rev-vdW-DF2 run on Ge3Ti5C5Sn3 (P3m1) finished: average DOS within approximately ±0.4 eV of the Fermi level = 0.545 states/eV per atom
PBEsol run on C14 Be2Cr, -1.6% (10-10) biaxial strain (remark: doubtful) finished: average DOS within approximately ±0.4 eV of the Fermi level = 0.373 states/eV per atom
LDA run on oxyvanite (V3O5), -2% (001) biaxial strain finished: average DOS within approximately ±0.4 eV of the Fermi level = 0.715 states/eV per atom, DOS spin polarization near E_F = 56.94 %, largest atomic spin magnetic moment = 1.392 μB; vs experimental value: unstrained V3O5 (P2/c): ordered moment 1.05 μB (for V, 1.5 K, neutron powder diffraction)
PBEsol run on NaMo6Se8 (R-3), +3% (10-10) biaxial strain, out-of-plane dimension fixed finished: average DOS within approximately ±0.4 eV of the Fermi level = 0.521 states/eV per atom, E_strained − E_unstrained = 12.40 meV per atom, mean in-plane normal stress in the tension-positive convention = 3.215 GPa
LDA run on δ-MoN (P63mc), -1% (0001) biaxial strain (remark: doubtful: the average over energy may be far from the value at the Fermi level itself, and can even change the other way) finished: average DOS within approximately ±0.4 eV of the Fermi level = 0.412 states/eV per atom
r2SCAN+SOC run on ordered Hf0.75Zr0.25Mo2 (R3m), +1.6% (0001) biaxial strain finished: average DOS within approximately ±0.4 eV of the Fermi level = 0.546 states/eV per atom
r2SCAN run on PbSnCl6 (Pmma) (remark: doubtful) finished: average DOS within approximately ±0.4 eV of the Fermi level = 0.585 states/eV per atom
LDA run on Nb3ReS4Se4 (P3m1) finished: average DOS within approximately ±0.4 eV of the Fermi level = 0.668 states/eV per atom
rev-vdW-DF2 run on Mo3NbS5Se3 (P3m1) finished: average DOS within approximately ±0.4 eV of the Fermi level = 0.259 states/eV per atom
PBE run on IrAl5 (R-3c), +1.6% (0001) biaxial strain, out-of-plane dimension fixed finished: average DOS within approximately ±0.4 eV of the Fermi level = 0.437 states/eV per atom
PBE run on Zn7MnAs4 (P-42m), at p = 1 GPa finished: average DOS within approximately ±0.4 eV of the Fermi level = 0.391 states/eV per atom, DOS spin polarization near E_F = 3.64 %, largest atomic spin magnetic moment = 2.500 μB
PBE+U run on SnCu5O6 (P3m1) finished: average DOS within approximately ±0.4 eV of the Fermi level = 0.872 states/eV per atom